First-principles data

| formula | space group | system | method | net magnetic moment [μB/atom] | lab value |
|---|---|---|---|---|---|
| orthorhombic VTaO₄(100) slab | Cmmm, no. 65 | 13.1 Å film | DFT (PBE) | 0.3 | - |
| L12 Pt₃Mn(111) slab | - | 9.1 Å film | r2SCAN meta-GGA | 1.2 | - |
| CoZn | P-6m2 | (11-20) surface, 3.8 Å film | DFT (PBEsol) | 0.7 | - |
| manganese monoboride | - | slab cut parallel to the (001) plane, about 8 Å thick, with Fe for the outermost Mn | DFT (PBE) | 0.9 | - |
| cubic CoPd | Fd-3m, no. 227 | - | DFT (PBE) | 1.1 | CoPd (Fm-3m): saturation moment per atom = 1.16 μB (extrapolated to 0 K and infinite field, magnetic induction) |
| tetragonal VNbO₄ | I4₁md, no. 109 | - | DFT (PBEsol) | 0.3 | - |
| MnFe4B2Si | I4/mcm | - | TPSS | 1.1 | MnFe4B2Si (alloy, tetragonal Cr5B3 type, I4/mcm): saturation moment per atom = 1.065 μB (5 K, SQUID magnetometry) |
| MnAu2 | I4/mmm | (001) surface, 13.0 Å film | r2SCAN meta-GGA | 1.5 | - |
| HfVO₄ | - | slab cut parallel to the (110) plane, about 7 Å thick ({100} on the underlying tetragonal axes) | HSE06 hybrid DFT | 0.2 | - |
| full-Heusler Co₂MnGa(110) slab | - | 4.0 Å film | DFT (PBEsol) | 1.3 | - |
| monoclinic MnPtS₄ | P2/m, no. 10 | 2D sheet, 2 layers | DFT (PBE) | 0.5 | - |
| NiPt | - | slab cut parallel to the (110) plane, about 12 Å thick ({100} on the underlying cubic axes), with Cu for the outermost Pt | DFT-LDA | 0.4 | - |
| nickel(110) slab | - | 3.7 Å film | DFT (PBE) | 0.8 | - |
| trigonal Pd₅Ni(10-10) slab | P-3m1, no. 164 | 4.8 Å film | DFT (PBE) | 0.3 | - |
| L12 Ni3Fe | Pm-3m | (111) surface, 8.2 Å film | DFT-LDA | 1.2 | - |
| fcc cobalt(110) slab | - | 5.0 Å film | DFT (PBE) | 1.7 | - |